Simulation summary

hexagonal Laves phase ZrAl2, neutral Zr vacancy, 36 atoms per supercell by DFT-PBEsol → average DOS within approximately ±0.4 eV of the Fermi level 0.369 states/eV per atom
Ag2NiSn (space group P4/nmm), (100)-oriented surface, 6.2 Å slab by PET-OMat-S (machine-learned potential) → E_surf 0.8 J/m^2
Bi4S3Te3 (space group C2/m), sheet, 2 layers by DFT-HSE06 → ionization potential (IP) 5.4 eV
ordered Sn0.5Ge0.5 (space group F-43m), (110)-oriented surface, 6.5 Å layer with hydrogen surface passivation by PBE+SOC → ionization potential (IP) 4.6 eV
L12 Pt3Al by PBE+rVV10L → average DOS within approximately ±0.4 eV of the Fermi level 0.608 states/eV per atom
ordered Cs0.5K1.5Se3 (space group Cm) by DFT-PBE (remark: doubtful) → static ε_r 10
ordered Hf0.5Zr0.5S2 (space group P-3m1), P atom occupying a S lattice site (next to 3 Hf), biaxial ε_∥ = +1.5% on (0001), doping level 1/16 by DFT-PBE (remark: doubtful: it includes the strain energy of another functional's geometry) → ΔE_sub 2.7 eV
YScTa2O8 (space group P1) by DFT-PBEsol → mean atomic volume 12 A^3/atom
InAlO3 (space group R32) by DFT-PBE → mean atomic volume 11 A^3/atom
B20 AuBe by r2SCAN+D3(BJ)-ATM → mean atomic volume 13 A^3/atom; vs experiment: volume = 12.71 Å³/atom (diffraction)
MgCd2O3 (space group Cm) by DFT-r2SCAN → computed band gap 1.0 eV
cotunnite-type PbF2, (001)-oriented surface, 15.3 Å slab by DFT-PBEsol → CBM depth below vacuum 2.1 eV
TaTe4, (110)-oriented film, roughly 9 angstroms thick by DFT-PBEsol → unit-cell edge length a 6.786 Å, b-axis lattice constant 9.205 Å, average nearest-neighbor distance 2.832 Å, out-of-plane distance between the outermost atoms 8.386 Å
MnPtSe4, sheet by DFT-r2SCAN → highest spin moment of any atom 3.276 μ_B
SnGeBi2Sb2Te8 (space group C2/m) by HSE06@PBE → computed band gap 0.4 eV
brucite (MgH2O2), two-dimensional crystal, layer count 1 by DFT (LDA) (remark: doubtful) → effective mass of electrons 0.51 mₑ